Benchmark for Tb2BiO2 (I4/mmm)

Lattice constant c
- calculated, DFT-PBEsol: 13.23 Å
- calculated, DFT-PBE: 13.65 Å
- measured: 13.32 Å (powder)
- measured: 13.326 Å (powder X-ray diffraction)
- measured: 13.317 Å (ThCr2Si2 type)

Lattice constant a
- calculated, DFT-PBE: 3.924 Å
- calculated, DFT-PBEsol: 3.848 Å
- measured: 3.9 Å (powder X-ray diffraction)
- measured: 3.896 Å (powder)
- measured: 3.896 Å (ThCr2Si2 type)